Formula  Space group  Theory  Remark  Result  experimental value
CoTiO3  R-3  LDA  -  atomic volume 9.0 Å³/atom  volume = 10.27 Å³/atom (diffraction)
szomolnokite (FeSO$_{4}$·H$_{2}$O)  C2/c  r²SCAN+D4  in its own antiferromagnetic order  magnetic moment per atom 0.00 Bohr magnetons per atom  -